formula & symmetry & method & net magnetization [μ_B/atom] & experiment \\
\hline
GdOSi & R$\bar{3}$m & r2SCAN & 0.00 & - \\
vanadium(III) oxychloride & Pmmn & r2SCAN+U+rVV10 & 0.00 & - \\
Ca2NiCoN2 & Pmmm & r2SCAN & 0.00 & - \\
CuAs2O4 & P42/mbc & r2SCAN & 0.14 & net moment = 0.15 μB/atom (at 1.85 K, by SQUID magnetometry, on randomly oriented crystals) \\
Na2Mn3Cl8 & R-3m & r2SCAN+U & 0.00 & - \\
Ca$_{2}$CoCuN$_{2}$ & Pmmm & r2SCAN & 0.00 & - \\
chromium arsenide & P6$_{3}$/mmc & r2SCAN & 0.00 & CrAs (zincblende, F-43m): saturation moment per atom = 1.5 μB (film, 300 K, epitaxial on GaAs(001), field in plane, SQUID magnetometry) \\
PuI3 & Cmcm & r2SCAN+rVV10 & 1.25 & - \\
Ba$_{3}$MoNb$_{2}$O$_{9}$ & P$\bar{3}$m1 & r2SCAN+U & 0.13 & - \\
Ba$_{3}$O$_{5}$TeYb$_{2}$ & P4/mmm & r2SCAN & 0.00 & - \\
AlCrO$_{4}$Zn & Imma & r2SCAN+U & 0.00 & - \\
Ba$_{3}$CaIr$_{2}$O$_{9}$ & P$\bar{3}$m1 & r2SCAN & 0.00 & - \\
Ba2NbVO6 & I4/mmm & r2SCAN+U & 0.00 & - \\
cobalt chromate & Cmcm & r2SCAN+U & 0.00 & - \\
V2S3 & P-1 & r2SCAN & 0.00 & - \\
TiVF6 & Fm-3m & r2SCAN+U & 0.38 & - \\
NpOI & P4/nmm & r2SCAN+rVV10 & 0.00 & - \\
CuF$_{6}$Rb$_{3}$ & I4/m & r2SCAN & 0.00 & - \\
inverse weberite MnVF$_{5}$·2H$_{2}$O & - & r2SCAN+U & 0.00 & - \\
Sr6NiRu2O12 & C2/m & r2SCAN+U & 0.00 & - \\